First-principles data

Task: estimate the r2SCAN result for Pt substituting for Cu (next to 2 Al, 4 Co and 8 Cu) in CoCu2Al (P4mm) (1 in 16) (remark: doubtful: it includes the strain energy of another functional's geometry).
Answer: substitution energy -0.54 eV

Task: estimate the LDA result for the (100) surface of tetragonal YVAl₆ intermetallic (I4mm, tetragonal) (t_film = 10.0 Å).
Answer: calculated band gap 0.00 eV

Task: estimate the r2SCAN result for cubic Na₂SbNbO₆ (Fm-3m, cubic).
Answer: electron effective mass 0.35 electron masses

Task: estimate the PBE result for a (0001) thin film of gallium aluminum oxide GaAlO₃ (≈9 Å thick, Ga → Y substitution at the outermost Ga sites).
Answer: electron affinity 1.10 eV

Q: What does PBE give for a (111) thin film of Co (≈8 Å thick, Co → Ru substitution at the outermost Co sites)?
A: The work function is 5.20 eV.

Q: What does PBEsol give for the point defect Fe_{Ni} in cubic niobium nickel silicide NbNiSi (F-43m, cubic) (sublattice concentration 1/8)?
A: The lattice constant a is 5.610 Å, the mean distance from the doped site to its 8 nearest neighbours is 2.403 Å and the change in volume per atom is -0.266 %.

Task: estimate the PBE result for orthorhombic gallium aluminum arsenide GaAl₂As₃(010) surface (Imm2, orthorhombic) (t_film = 6.1 Å).
Answer: calculated band gap 0.34 eV

Q: What does PBEsol give for the point defect In_{Al} (site 1 of 4) in monoclinic ordered Ga₀.₂Al₀.₈P (Cm, monoclinic) (sublattice concentration 1/12)?
A: The calculated widest gap near the Fermi level is 1.404 eV and the calculated gap between filled and empty levels is 1.404 eV.

Q: What does PBE give for trigonal InAlAsSb(11-20) surface (P3m1, trigonal) (t_film = 10.8 Å)?
A: The surface energy is 0.43 J/m².

Task: estimate the vdW-DF-C09 result for orthorhombic rhenium cobalt phosphide ReCoP(010) surface (Pnma, orthorhombic) (t_film = 7.6 Å) (remark: doubtful: it includes the strain energy of another functional's geometry).
Answer: surface energy 2.91 J/m²

Q: What does HSE06+D3(BJ) give for orthorhombic LiGe₂N₃(110) surface (Cmc2₁, orthorhombic) (t_film = 14.3 Å)?
A: The calculated band gap is 3.89 eV.
Measurements on bulk LiGe2N3 (Cmc21) find a band gap of 4.16 eV.

Task: estimate the LDA result for a (0001) film of MgTiO3 (about 9 Å thick, with Sn for the outermost Mg).
Answer: calculated smallest direct gap 3.039 eV